Simulation summary

When B4Se4ClF3 [Amm2, no. 38] is calculated with RS-DDH, the calculated band gap E_g is 4.08 eV.
We ran rVV10 on KrCl2 [P4_2/mnm, no. 136] and found that its C11 is 8.62 GPa, its C12 is 9.74 GPa, its C13 is -1.02 GPa, its C33 is 12.67 GPa and its C44 is -0.52 GPa.
We ran hybrid DFT (HSE06) on CaP2O6 [C2/m] and found that its effective mass of electrons is 0.49 m_e.
When Be4K4AsP3 [Imm2, no. 44] is calculated with hybrid DFT (HSE06) (remark: without LO-TO splitting), the maximum zone-center phonon frequency (no LO-TO splitting) is 631 1/cm.
When Ca3GeO (Pm-3m) at ambient pressure is measured, the volume is 21.14 Å³/atom (diffraction). When cubic antiperovskite Ca3GeO [Pm-3m] (at 4 GPa) is calculated with DFT (r2SCAN), the atomic volume is 19.7 Å3/atom.
When tetragonal LaOF [P4/nmm, no. 129] is calculated with hybrid DFT (HSE06), the calculated band gap E_g is 6.39 eV.
We ran DFT (r2SCAN) on Pb4Sn2SeSTe4 [Cm] (remark: doubtful) and found that its hole effective mass (harmonic mean over directions) is 0.139 m_e.
We ran r²SCAN+rVV10 on SnGe3O8 [Cmmm, no. 65] (remark: doubtful: it includes the strain energy of another functional's geometry) and found that its E_f is -1.92 eV atom⁻¹.